Simulation summary

We ran PBEsol on TiNb₂Ru₄Al (space group R3̄m) (R-3m order with 100% unlike pairs) and found that its volume per atom is 15 Å³/atom.

When FeNbF6 (R-3) at ambient pressure is measured, the volume is 14.85 Å³/atom (diffraction). When FeNbF₆ (space group Fm3̄m) (at 1.5 GPa) is calculated with PET-OMat-S (machine-learned potential), the volume per atom is 17 Å³/atom.

When Sn₃S₃Se₂Te (space group P3m1) (+1.6% biaxial strain in the (0001) plane) is calculated with rev-vdW-DF2, the volume per atom is 26 Å³/atom.

We ran r2SCAN on BaSrY₂O₅ (space group P1̄) (P-1 order with 0% unlike pairs) and found that its volume per atom is 17 Å³/atom.

Measurements on UPSe (P4/nmm) find a volume of 21.30 Å³/atom (diffraction). When UPSe (space group P4/nmm) is calculated with PBEsol, the volume per atom is 20 Å³/atom.

We ran PBEsol on Ba₃ScAlO₆ (space group I4mm) and found that its volume per atom is 16 Å³/atom.

When CdZn₆Se₇ (space group R3m) (+1.5% biaxial strain in the (0001) plane) is calculated with r2SCAN+D3(BJ), the volume per atom is 24 Å³/atom.

When HfPd8 (space group I4/mmm) is calculated with r2SCAN, the volume per atom is 15 Å³/atom.

We ran PET-MAD-S 1.6 (machine-learned potential) on Al₇PAs₆ (space group R3m) (+1% biaxial strain in the (0001) plane) and found that its volume per atom is 23 Å³/atom.

We ran r2SCAN on Sn₂Ge₃O₈ (space group C2/m) and found that its volume per atom is 15 Å³/atom.

When Sc₂Rh₄PbAl (space group P4/mmm) is calculated with HSEsol, the volume per atom is 15 Å³/atom.

We ran SevenNet-0 (machine-learned potential) on NiCu5Pd3 (space group Imm2) and found that its volume per atom is 13 Å³/atom.

We ran MACE-MPA-0 (machine-learned potential) on CsErO2 (space group R-3m) and found that its volume per atom is 18 Å³/atom.

When ordered Mg₀.₂₅Cd₀.₂₅Zn₀.₂₅Hg₀.₂₅Te (space group Pmm2) (+2% uniaxial strain along [010]) is calculated with PET-MAD-S 1.6 (machine-learned potential), the volume per atom is 33 Å³/atom.

We ran PET-OMat-S (machine-learned potential) on ordered RbTe₀.₅Se₀.₅S₂ (space group P1) (-1.2% uniaxial strain along [001]) and found that its volume per atom is 33 Å³/atom.

When Hf2NiCu3AlGa (space group P3m1) (+0.75% biaxial strain in the (0001) plane) is calculated with r2SCAN, the volume per atom is 15 Å³/atom.

When ordered RbO₄I₀.₅Br₀.₅ (space group I4̄m2) is calculated with r2SCAN, the volume per atom is 19 Å³/atom.

When CS₂ (space group P4₂/mnm) (at 2 GPa) is calculated with HSE06+D3, the volume per atom is 23 Å³/atom.

We ran PET-OMAD-S (machine-learned potential) on ordered KTa₀.₅Nb₀.₅O₃ (space group Cm) (+1% uniaxial strain along [001]) and found that its volume per atom is 13 Å³/atom.

When Al₃NbMo₄ (space group P4/mmm) (-0.5% biaxial strain in the (100) plane) is calculated with r2SCAN, the volume per atom is 16 Å³/atom.

We ran PBEsol on Ba3Nb2SnO9 (space group P-3m1) (+1% biaxial strain in the (10-10) plane) and found that its volume per atom is 14 Å³/atom.

Experiment gives S2As2O9 (P21/c) at ambient pressure a volume of 14.13 Å³/atom (diffraction). When S₂As₂O₉ (space group P2₁/c) (at 1.5 GPa) is calculated with MACE-MPA-0+D3(BJ) (machine-learned potential), the volume per atom is 14 Å³/atom.

When Zr₅IrIn₄ (space group P4/mmm) is calculated with PBEsol, the volume per atom is 20 Å³/atom.

When Sc₅In₂N₇ (space group C2/m) (C2/m order with 38% unlike pairs) is calculated with r2SCAN, the volume per atom is 12 Å³/atom.

When SrRh₂Ga₂ (space group Fddd) is calculated with PBEsol, the volume per atom is 20 Å³/atom.

Experimentally, HoCo3B2 (P6/mmm) has a volume of 10.99 Å³/atom (diffraction). When HoCo₃B₂ (space group P6/mmm) is calculated with PBEsol, the volume per atom is 10 Å³/atom.

We ran SevenNet-0 (machine-learned potential) on NbCo₃Ge₂ (space group P4/mmm) and found that its volume per atom is 13 Å³/atom.

When C₄H₆Te₄ (space group P2₁/c) is calculated with rVV10, the volume per atom is 16 Å³/atom.

When Ti₂PdNiSi₄ (space group Pm) is calculated with BEEF-vdW, the volume per atom is 14 Å³/atom.

When Pt₂Al₃ (space group P3̄m1) (+1% uniaxial strain along [11-20]) is calculated with PET-MAD-S 1.6 (machine-learned potential), the volume per atom is 16 Å³/atom.

When Zr₃PdSi₃ (space group C2/m) (+3% biaxial strain in the (001) plane) is calculated with r2SCAN, the volume per atom is 18 Å³/atom.

In experiments on CHN5O3 (Cc), the volume is 11.22 Å³/atom (173 K, diffraction). When CHN5O3 (space group Cc) is calculated with r2SCAN+D3(BJ), the volume per atom is 11 Å³/atom.